DFT results

tetragonal Pb2TiSnO6 [P4/mmm, #123], at 4 gigapascals
functional: LDA
calculated min. direct gap: 2.347 eV

Pb4HgSnS6 [P-3m1]
functional: r2SCAN+rVV10
m_e*: 0.18 m0

PbCl2-type barium chloride
functional: HSE06@PBE
calculated min. direct gap: 6.332 eV

zinc blende Si0.5Ge0.5 [F-43m, #216], -0.5% (001) biaxial strain
functional: Tersoff (force field)
V/N: 21 A^3/atom

orthorhombic GaAlNP [Pmm2, #25], -0.5% (001) biaxial strain
functional: PBEsol
remark: doubtful
D(E) averaged from about 0.2 eV below to about 0.2 eV above E_F: 0.047 states/eV per atom

tetragonal BaZrAg2Sb4 [P4mm, #99]
functional: PBEsol
calculated band gap: 0.0 eV

alpha-SnO [P4/nmm], +1% biaxial strain in the (001) plane
functional: rVV10
cell parameter a: 3.929 Å
unit cell dimension c: 4.898 Å
density: 5.916 g cm⁻³
avg. NN distance r_NN: 2.277 Å
shortest O–X distance (X in the first shell): 2.277 Å
distance from oxygen to the furthest atom in its first coordination sphere: 2.277 Å
measured: unstrained SnO (litharge type (B10), P4/nmm): a = 3.796 Å; unstrained SnO (tetragonal, P4/nmm): density 6.446 g/cm³

tetragonal KGdMo2O6 [P4/mmm, #123]
functional: r2SCAN
remark: doubtful
D(E) averaged from about 0.2 eV below to about 0.2 eV above E_F: 0.441 states/eV per atom
DOS spin polarization near E_F: -20.27 %

tetragonal TaCuCo2 [P4/mmm, #123]
functional: EAM (force field)
remark: doubtful: it relaxed to a cell whose proportions differ from the given one's by over 8%
V/N: 12 A^3/atom

orthorhombic RhAgCu2 [Pmm2, #25]
functional: PET-OMat-S (machine-learned potential)
remark: without LO-TO splitting
highest Γ-point phonon frequency: 230 cm^-1

MgCu4Sn [F-43m], +1.5% uniaxial strain along [110]
functional: PBE
density: 7.358 g cm⁻³
avg. NN distance r_NN: 2.634 Å
shortest Cu–X distance (X in the first shell): 2.486 Å
distance from copper to the furthest atom in its first coordination sphere: 2.558 Å
mean strain normal to the load axis: -0.390 %

TiMoCr2C2 [P4mm]
functional: SevenNet-0 (machine-learned potential)
V/N: 11 A^3/atom

Hf2SnS3Se3, sheet
functional: PBEsol
EA: 5.6 eV

Sr2TiSnO6 [P4/m], -2.25% biaxial strain in the (110) plane, other dimensions held
functional: rigid-ion Morse (force field)
remark: doubtful
energy difference ΔE with respect to the unstrained lattice: 16.37 meV atom⁻¹
avg. in-plane stress (+ = tension): -9.732 GPa

monoclinic Pt3PdGeSi3 [Pm, #6], -0.5% (010) biaxial strain
functional: PBEsol
D(E) averaged from about 0.2 eV below to about 0.2 eV above E_F: 0.234 states/eV per atom
energy difference ΔE with respect to the unstrained lattice: 0.535 meV atom⁻¹
avg. in-plane stress (+ = tension): -1.090 GPa

SnS2, sheet, +4.5% biaxial strain in its plane
functional: r2SCAN
hole effective mass (harmonic mean over directions): 1.835 m0
energy difference ΔE with respect to the unstrained lattice: 42.95 meV atom⁻¹
average in-plane stress (tensile positive): 3.598 N/m

MoMnPb2Sn2 [C222]
functional: PBE
V/N: 22 A^3/atom

In3B5C [Amm2]
functional: RPBE
V/N: 13 A^3/atom

trigonal PbCdI4 [P3m1, #156]
functional: PET-OMAD-S+D3(BJ) (machine-learned potential)
formation energy per atom: -0.9 eV/atom

cubic BaSrHfTiO6 [F-43m, #216]
functional: r2SCAN
V/N: 13 A^3/atom

2H-zinc sulphide
functional: AM05
V/N: 19 A^3/atom
measured: volume 19.81 Å³/atom (diffraction)

tetragonal KTiO3 [P4mm, #99]
functional: PBEsol
formation energy per atom: -2.3 eV/atom

ordered TiSe1.5S1.5, atomically thin sheet
functional: PBE
lowest zone-center optical phonon frequency (negative if imaginary): -35.61 cm^-1

orthorhombic strontium carbonate [Pnma, #62]
functional: PBE
V/N: 15 A^3/atom
measured: volume 12.95 Å³/atom (diffraction)

CdB2HfO6 [R-3], +1.6% biaxial strain in the (0001) plane
functional: PBEsol
cell parameter a: 4.978 Å
unit cell dimension c: 15.28 Å
density: 6.206 g cm⁻³
avg. NN distance r_NN: 1.552 Å
shortest Cd–X distance (X in the first shell): 2.346 Å
distance from cadmium to the furthest atom in its first coordination sphere: 2.346 Å

rhombohedral Hf3N2 [R3m, #160]
functional: PBE
V/N: 14 A^3/atom

Na4Ag4SeSTe2 [I4mm], +2.4% biaxial strain in the (001) plane
functional: PBEsol
energy difference ΔE with respect to the unstrained lattice: 3.824 meV atom⁻¹
avg. in-plane stress (+ = tension): 1.161 GPa

cubic Ba2LaFeO6 [Fm-3m, #225]
functional: PBE
net magnetization: 0.3 μB/atom

hexagonal AlV [P-6m2, #187], +0.75% (0001) biaxial strain
functional: PBEsol
cell parameter a: 2.751 Å
unit cell dimension c: 4.363 Å
density: 4.525 g cm⁻³
avg. NN distance r_NN: 2.698 Å
shortest Al–X distance (X in the first shell): 2.698 Å
distance from aluminum to the furthest atom in its first coordination sphere: 2.751 Å

Cu3Au-type ScIr3
functional: PBE
density: 16.87 g cm⁻³
avg. NN distance r_NN: 2.786 Å
cell parameter a: 3.940 Å
mean bond length between the Ir site and its 12 nearest neighbours: 2.786 Å

tetragonal Pb4Sb2O [I4/mmm, #139]
functional: SevenNet-l3i5 (machine-learned potential)
remark: without LO-TO splitting
highest Γ-point phonon frequency: 185 cm^-1

CdInAlTe4, atomically thin sheet
functional: PBE+D3(BJ)
ionization energy: 4.5 eV